| Crystal | Symmetry | System | experiment | Functional | Remark | Result |
|---|---|---|---|---|---|---|
| mullite-type Bi2Ga4O9 | - | - | bulk modulus 102 GPa (synchrotron powder XRD in diamond anvil cell) | r2SCAN | - | bulk modulus 104 GPa |
| rhombohedral BaTiO3 | #160 | Sb_Ti defect | - | the study of a defect in HSE06 (with r2SCAN's lattice and size correction) | - | defect's acceptor level by HSE06, above the valence-band top 3.68 eV; defect's deepest level by HSE06, from the nearer band edge 0.77 eV; Sb's donor level below the conduction-band bottom, by HSE06 0.77 eV |
| monoclinic BiSbTe3 | #10 | - | - | HSE06 | - | calculated band gap 0.63 eV |
| trigonal WNi6Sn | #164 | - | - | r2SCAN | - | energy of formation -0.04 eV/atom |
| SrCa3 | Pm-3m | - | - | PBEsol | - | density 2.00 g/cm³; states at Fermi level 1.41 per eV per atom |
| Al3BO6 | Pnma | - | - | HSE06 | - | calculated least direct gap 7.75 eV |
| tetragonal NaNi6In13 | #119 | - | - | r2SCAN | - | volume 19.5 Å³/atom |
| hexagonal Ti2Mo2Rh2C2N | #186 | NM calculation | - | r2SCAN | - | volume 11.6 Å³/atom |
| trigonal YSn4Te2 | #164 | - | - | PBEsol | - | density 5.47 g/cm³; energy above competing phases 97 meV/atom; states at Fermi level 0.03 per eV per atom |
| trigonal Zn2Hf4N3 | #164 | (0001) face, slab: large | - | RPBE | - | adsorption energy of H by RPBE -0.28 eV |
| orthorhombic Tl2WO4 | #20 | (001) face | - | r2SCAN+rVV10 | may be polar | surface energy 0.44 J/m2 |
| cubic Na6O(SeO4)2 | #225 | - | - | r2SCAN | - | mean surface energy of the equilibrium shape 0.27 J/m²; share of the equilibrium shape on its main form of face 100 %; flatness of the equilibrium shape 1; elongation of the equilibrium shape 1; sphericity of the equilibrium shape 0.85; formation energy of a 5 nm particle -1.449 eV per atom |